Simulation summary

We ran SevenNet-0 (machine-learned potential) on SnHf3O8 (space group Immm, No. 71) and found that its formation energy is -3.09 eV per atom.
We ran DFT-PBEsol on LaMnSi2 (space group Cmcm) and found that its formation energy is -0.65 eV per atom.
We ran DFT (r2SCAN) on Y2O3 (yttria) (space group P2_1/m, No. 11) and found that its formation energy is -3.86 eV per atom. Measurements on Y2O3 (Ia-3) find a formation enthalpy of -1905.3 kJ/mol, or -3.9494 eV/atom (298 K).
We ran DFT-PBEsol on Fe6Sn2GeSi3 (space group P-6m2) and found that its formation energy is -0.27 eV per atom.
We ran r²SCAN+D3(BJ) on Sb8S6TeSe5 (space group Pm, No. 6) and found that its formation energy is -0.31 eV per atom.
We ran PBE+D3(BJ) on Bi4S3Te3 (space group C2/m, No. 12) and found that its formation energy is -0.30 eV per atom.
We ran DFT-PBE on Ni3RuSi8 (space group Pm-3m, No. 221) and found that its formation energy is -0.37 eV per atom.
When MgZnSSe (space group I2_12_12_1, No. 24) is calculated with WC (remark: doubtful: it includes the strain energy of another functional's geometry), the formation energy is -1.02 eV per atom.
When rutile-type palladium(II) fluoride (space group P4_2/mnm, No. 136) is calculated with DFT-PBEsol, the formation energy is -1.02 eV per atom. As measured, it has a formation enthalpy of -495 kJ/mol (at 298 K, by solution calorimetry).
We ran PBE+D3 on Hg2ZnTe3 (space group Imm2, No. 44) and found that its formation energy is -0.21 eV per atom.
We ran DFT-PBEsol on NaBaP (space group P-62m, No. 189) and found that its formation energy is -0.81 eV per atom.
When InGaSSe (space group R3m, No. 160) is calculated with PBE+D3, the formation energy is -0.61 eV per atom.
We ran SevenNet-l3i5 (machine-learned potential) on Fe3CoPdNi (space group Amm2, No. 38) and found that its formation energy is -0.07 eV per atom.
When osbornite (titanium mononitride) is calculated with DFT (LDA), the formation energy is -2.43 eV per atom. Measurements on it find a formation enthalpy of -337.6 kJ/mol, or -1.749 eV/atom (298.15 K).
When ZrHfO4 (space group I4_1/a, No. 88) is calculated with MACE-MPA-0 (machine-learned potential), the formation energy is -3.59 eV per atom.
We ran PET-OMat-S (machine-learned potential) on NiCr2Se4 (space group Fd-3m) and found that its formation energy is -0.45 eV per atom.